DFT results

orthorhombic CdHg$_{2}$SeTe$_{2}$ (space group Cmc2$_{1}$, No. 36) | r²SCAN | volume: 33.3 Å³/atom
orthorhombic NbVMoSi$_{2}$ (space group Cmmm, No. 65) | HISS | volume: 14.1 Å³/atom
ZrS2 (space group P21/m) | r2SCAN+rVV10 | volume: 20.3 Å³/atom
orthorhombic Sc$_{2}$Zr$_{3}$Ti$_{3}$P$_{4}$ (space group Pmm2, No. 25) | HSE06 | volume: 16.9 Å³/atom
wurtzite CdSe (space group P63mc) | PET-OMAD-S+D3(BJ) (machine-learned potential) | volume: 27.3 Å³/atom; vs experiment: volume = 28.05 Å³/atom (diffraction)
monoclinic ordered CdS$_{0.75}$Te$_{0.25}$ (space group Cm, No. 8) | r²SCAN | volume: 27.6 Å³/atom
monoclinic Fe$_{2}$Ru$_{3}$Co$_{4}$Ni (space group Pm, No. 6) | MACE-MPA-0 (machine-learned potential) | volume: 12.1 Å³/atom
cubic Y$_{6}$In$_{2}$C (space group Fm-3m, No. 225) | MACE-MPA-0 (machine-learned potential) | volume: 26.2 Å³/atom
orthorhombic Sr$_{2}$CaAu (space group Pnma, No. 62) | PET-OMAD-S (machine-learned potential) | volume: 36.4 Å³/atom
orthorhombic BaTeS$_{3}$ (space group Pnma, No. 62) | PET-OMat-S (machine-learned potential) | volume: 29.6 Å³/atom
Nb2VW (space group Fm-3m) | PET-OMat-S (machine-learned potential) | volume: 16.6 Å³/atom
monoclinic Al$_{2}$V$_{2}$O$_{7}$ (space group C2/c, No. 15) | r2SCAN+D3(BJ)-ATM | volume: 11.3 Å³/atom
monoclinic Mo$_{2}$Sn$_{2}$SeS$_{7}$ (space group Pm, No. 6) | r2SCAN+rVV10 | volume: 21.1 Å³/atom
orthorhombic Al$_{2}$ZrO$_{5}$ (space group Cmcm, No. 63) | HSE06 | volume: 11.1 Å³/atom
FeCoNi6 (space group Cmcm) | SevenNet-0 (machine-learned potential) | volume: 11.0 Å³/atom
TaMo6 (space group I4/mmm) | GGA-PBEsol | volume: 15.6 Å³/atom
orthorhombic Ti$_{4}$In$_{5}$AgAl$_{6}$ (space group Fmmm, No. 69) | r²SCAN | volume: 17.8 Å³/atom
triclinic Na$_{2}$Li$_{2}$HfO$_{4}$ (space group P-1, No. 2) | GGA-PBEsol (remark: doubtful: it relaxed to a cell whose proportions differ from the given one's by over 8%) | volume: 11.9 Å³/atom
orthorhombic SrSbO$_{2}$Cl (space group Cmcm, No. 63) | LDA | volume: 17.9 Å³/atom
trigonal YAgSe$_{2}$ (space group P3m1, No. 156) | MACE-MPA-0 (machine-learned potential) | volume: 27.1 Å³/atom
trigonal KGeVCl$_{6}$ (space group P312, No. 149) | r²SCAN | volume: 27.9 Å³/atom
monoclinic Cu$_{2}$AlInS$_{4}$ (space group C2, No. 5) | HSE06 | volume: 20.1 Å³/atom
trigonal Mg$_{4}$Rh$_{2}$Ag$_{3}$ (space group P-3m1, No. 164) | mBEEF | volume: 16.1 Å³/atom
BaZnIn3 (space group I4mm) | r²SCAN | volume: 27.4 Å³/atom